Bi2CuO4 (copper bismuth oxide) (space group I4/mmm, No. 139), (100) surface plane, slab thickness = 7.8 Å by HISS => WF 5.59 eV; vs observed: Bi2CuO4 (P4/ncc): work function = 5.79 eV (film, UPS secondary-electron cutoff)
NiPt3Si4Ge4 (space group P4/mmm) by r²SCAN+rVV10 => calculated energy gap 0.00 eV
As1 Ru6 Ti5, (001)-oriented film, ~13 Å thick, indexed on the ordered crystal's axes, outermost Ti replaced by V by PBEsol => mean nearest-neighbor separation 2.551 Å, geometric thickness (center to center of the outermost atoms) 10.68 Å, substituent–host NN distance in the slab 2.574 Å
Al5 W1 (space group P6_322, No. 182), Mg replacing W, on 1 of 8 sublattice sites by PBEsol => electronic density of states near the Fermi level (within about 0.4 eV) 0.271 states/eV per atom
TiMo6Al (space group C2/m), neutral Mo vacancy (next to 2 Al, 4 Mo and 2 Ti), 24-atom cell by r2SCAN => electronic density of states near the Fermi level (within about 0.4 eV) 0.739 states/eV per atom
Pb8Cd2Te3SSe6 (space group Pm) by PBEsol (remark: doubtful) => electron effective mass 0.15 m_0
K3Ni2F7 (space group I4/mmm), Se substituting for F (site 3 of 3), 1 in 14 by HSE06 (remark: not the ground state) => substitution energy E_sub 6.13 eV
Ba1 Gd1 O2 (space group C2/m, No. 12) by HSE06 => largest atomic spin magnetic moment 6.869 μB